First-principles data

| compound | symmetry | theory | remark | result | observed |
|---|---|---|---|---|---|
| lanthanum gallium nitride LaGaN$_2$ | #122 | HSE06 | - | calculated minimum direct band gap 3.17 eV | - |
| H$_2$B$_2$P$_2$O$_9$ | #5 | r2SCAN | - | calculated minimum direct band gap 6.94 eV | - |
| SrAlSiH | P3m1 | HSE06 | - | calculated minimum direct band gap 1.73 eV | - |
| Ba2PdZrO6 | Fm-3m | HSE06 | - | calculated minimum direct band gap 2.81 eV | - |
| ordered TlI$_{0.5}$Br$_{0.5}$ | #123 | HSE06 | - | calculated minimum direct band gap 2.47 eV | - |
| RhPtSeBr$_5$ | #2 | HSE06 | - | calculated minimum direct band gap 1.79 eV | - |
| KIBr$_2$ | #123 | HSE06 | - | calculated minimum direct band gap 1.84 eV | - |
| BaSbS$_2$F | #31 | HSE06 | - | calculated minimum direct band gap 1.15 eV; calculated E$_g$^SOC 1.09 eV | - |
| ordered Ta$_{0.5}$Nb$_{0.5}$Cl$_4$ | #5 | HSE06 | - | calculated minimum direct band gap 2.11 eV | - |
| AlNaSi$_2$C$_3$ | #194 | HSE06 | - | calculated minimum direct band gap 3.67 eV | - |
| lithium gallium aluminum telluride Li$_2$GaAlTe$_4$ | #82 | HSE06 | - | calculated minimum direct band gap 2.89 eV; calculated E$_g$^SOC 2.27 eV | - |
| K2PdO2 | Immm | HSE06 | - | calculated minimum direct band gap 3.55 eV | - |
| RhHg$_2$SeF$_5$ | #8 | HSE06 | - | calculated minimum direct band gap 2.42 eV | - |
| NaSbP2S6 | P21 | HSE06 | - | calculated minimum direct band gap 3.11 eV; calculated E$_g$^SOC 2.92 eV | - |
| copper aluminum tin phosphide CuAlSn$_2$P$_4$ | #82 | HSE06 | - | calculated minimum direct band gap 1.51 eV; density 4.25 g/cc; energy relative to the most stable decomposition products 2 meV/atom | - |
| CuAlSbI | R3m | HSE06 | - | calculated minimum direct band gap 2.30 eV; density 4.84 g/cc | - |
| dysprosium orthoborate (DyBO$_3$) | #19 | HSE06 | 4f levels left out | calculated minimum direct band gap 6.97 eV | - |
| cadmium silicon diphosphide (CdSiP$_2$) | #29 | r2SCAN+rVV10 | - | calculated minimum direct band gap 1.74 eV | CdSiP2 (chalcopyrite, I-42d): smallest direct gap = 2.71 eV (90 K, thermoreflectance) |
| potassium mercury iodide K$_2$HgI$_4$ | #115 | HSE06 | - | calculated minimum direct band gap 1.68 eV; density 3.90 g/cc; energy relative to the most stable decomposition products 54 meV/atom | K2HgI4 (phase not stated): density = 4.29 g/cm³ (298 K) |
| cerium titanium oxide CeTiO$_4$ | #14 | r2SCAN | - | calculated minimum direct band gap 1.97 eV | - |
| Ba$_3$Sb$_2$Te$_4$F$_4$ | #156 | r2SCAN+rVV10 | - | calculated minimum direct band gap 0.82 eV | - |
| LaBiOS2 | P21/m | HSE06 | - | calculated minimum direct band gap 1.24 eV | LaBiOS2 (layered BiS2-type, P4/nmm): band gap = 1.1 eV (ceramic, 300 K, ultraviolet photoemission) |
| LiSbS2 | P2/c | r2SCAN | - | calculated minimum direct band gap 1.95 eV | - |
| thallium niobium oxide Tl$_3$NbO$_4$ | #173 | HSE06 | - | calculated minimum direct band gap 3.94 eV; calculated E$_g$^SOC 3.47 eV | - |
| Ba2TiO4 | Cmcm | HSE06 | - | calculated minimum direct band gap 3.84 eV | - |
| technetium(VII) fluoride (TcF$_7$) | #41 | HSE06 | - | calculated minimum direct band gap 3.32 eV | - |
| copper indium aluminum telluride Cu$_2$InAlTe$_4$ | #82 | HSE06 | - | calculated minimum direct band gap 1.56 eV; density 5.56 g/cc; energy relative to the most stable decomposition products 2 meV/atom | - |
| Cs2Tl2V2O7 | P-3m1 | HSE06 | - | calculated minimum direct band gap 3.46 eV | - |
| BaPtC$_4$N$_4$ | #123 | HSE06 | - | calculated minimum direct band gap 3.49 eV | - |
| lithium yttrium antimonide Li$_3$YSb$_2$ | #164 | r2SCAN | - | calculated minimum direct band gap 1.15 eV | - |
| bismuth titanium oxide Bi$_2$TiO$_5$ | #36 | r2SCAN | - | calculated minimum direct band gap 3.14 eV; calculated E$_g$^SOC 2.92 eV | - |
| Na2Tl2SiTe4 | Ibam | r2SCAN+rVV10 | - | calculated minimum direct band gap 1.34 eV | - |